Calculated properties

Within DFT (r2SCAN), Cd3Zn3S2Te4 (Cm) (+1.5% biaxial strain in the (001) plane, other dimensions held) is found to have a theoretical minimum vertical band gap of 0.584 eV.

Within TM, rhombohedral LiInS2 (R-3m, #166) is found to have an atomic volume of 18 Å3/atom. In experiments on LiInS2 (Pna21), the volume is 22.43 Å³/atom (diffraction).